Crystal & Space group & Functional & Result & experimental value \\
\hline
orthorhombic TiNbBO & Cmcm, no. 63 & DFT-PBE & ρ$_{calc}$ 6.48 g/cc; energy relative to competing phases 106 meV per atom; energy of cohesion 6.96 eV atom⁻¹; electronic density of states at the Fermi level N(E$_{F}$) 0.39 per eV per atom & - \\
monoclinic HfZrI$_{4}$ & P2/m, no. 10 & r²SCAN+rVV10 & ρ$_{calc}$ 7.01 g/cc; energy relative to competing phases 206 meV per atom; energy of cohesion 3.84 eV atom⁻¹; electronic density of states at the Fermi level N(E$_{F}$) 0.46 per eV per atom & - \\
tetragonal ThIrPtSi$_{2}$ & P4/nmm, no. 129 & DFT-r2SCAN & formation energy -1.2 eV atom⁻¹ & - \\
hexagonal Ca$_{2}$SiO$_{4}$ & P6$_{3}$mc, no. 186 & DFT-r2SCAN & average volume per atom 14 A^3/atom & Ca2SiO4 (P21/c): volume 12.36 Å³/atom (diffraction) \\